At the PET-OMat-S+D3(BJ) (machine-learned potential) level, Al2PAs [Pmn21] shows a volume of 21.5 Å³/atom. According to DFT (PBEsol), HfGe2 [Cmcm] (+1% biaxial strain in the (001) plane, other dimensions held) has a density of states within about 0.2 eV of the Fermi level of 0.270 states/eV per atom, an energy relative to the unstrained cell of 2.750 meV/atom and a mean in-plane stress, positive in tension of 2.650 GPa. According to DFT (PBE), InS [Pnnm] (+2.4% biaxial strain in the (100) plane) has a hole mass (harmonic mean over directions) of 0.557 m_e, an energy relative to the unstrained cell of 4.851 meV/atom and a mean in-plane stress, positive in tension of 1.261 GPa. At the SevenNet-0+D3(BJ) (machine-learned potential) level, ZrTiN2Cl2 [Pmm2] shows a volume of 18.2 Å³/atom. According to PET-OMat-S (machine-learned potential), FeCo3PtNi3 [P-4m2] has a formation energy of -0.04 eV/atom. According to DFT (PBE), Sn2Ge2SSe3 [R-3m] has an elastic constant C44 of 51.47 GPa, a Poisson's ratio (Hill average) of 0.227, a longitudinal speed of sound in a polycrystal of 4.320 km/s, a transverse speed of sound in a polycrystal of 2.568 km/s and an elastic Debye temperature of 290.7 K. According to DFT (PBEsol), cubic Mg2Sn has a volume of 25.5 Å³/atom. Measurements on it find a volume of 25.73 Å³/atom (diffraction). According to r2SCAN meta-GGA, Pb3S2Te [P-3m1] (remark: without LO-TO splitting) has a highest zone-center phonon frequency of 222 cm-1.